When Nb6Pt3CuNi2 [C2/m] (at 20 GPa) is calculated with GGA-PBEsol, the N(E) within ~0.4 eV of EF is 0.606 states/eV per atom.

When SrCu2O2 [I41/amd, tetragonal] (+1% uniaxial deformation along [001]) is calculated with HSE03, the calculated lowest direct bandgap is 2.962 eV. In experiments on unstrained SrCu2O2 (I41/amd), the band gap is 3.3 eV.

When BaCuTe2 [I-4m2, tetragonal] is calculated with r²SCAN, the stiffness matrix element C13 is 34.05 GPa, the stiffness matrix element C33 is 56.08 GPa, the stiffness matrix element C44 is 19.12 GPa, the direction-averaged Drude plasma frequency is 2.929 eV, the ωp (basal plane) is 2.419 eV and the c-axis Drude plasma frequency is 3.746 eV.

We ran DFT-LDA on Hf3TiN4Br4 [Pm] and found that its effective mass of electrons is 1.22 mₑ.

When RbCrS2 [R3m, rhombohedral] (biaxially strained by -1% in the (10-10) plane) is calculated with PBEsol0 (remark: without LO-TO splitting), the maximum zone-center phonon frequency (no LO-TO splitting) is 359 1/cm.

We ran HSE on Au2Al2SeS3 [P1, triclinic] and found that its density is 6.606 g/cc, its average distance from each atom to its closest neighbor is 2.361 Å, its a-axis length is 3.610 Å, its length of lattice vector b is 6.221 Å, its c-axis length is 7.030 Å and its average distance d_avg from S to the 4 nearest atoms is 2.406 Å.

When Pb2GeSeTe2 [Imm2, orthorhombic] (constrained to the Pb2SnSeTe2 lattice) is calculated with r²SCAN, the average distance from each atom to its closest neighbor is 2.967 Å and the mean Ge-site bond distance (CN = 6) is 3.109 Å.

When Ba2ScAuO6 [Fm-3m] is calculated with GGA-PBEsol, the average volume per atom is 13.5 Å3/atom.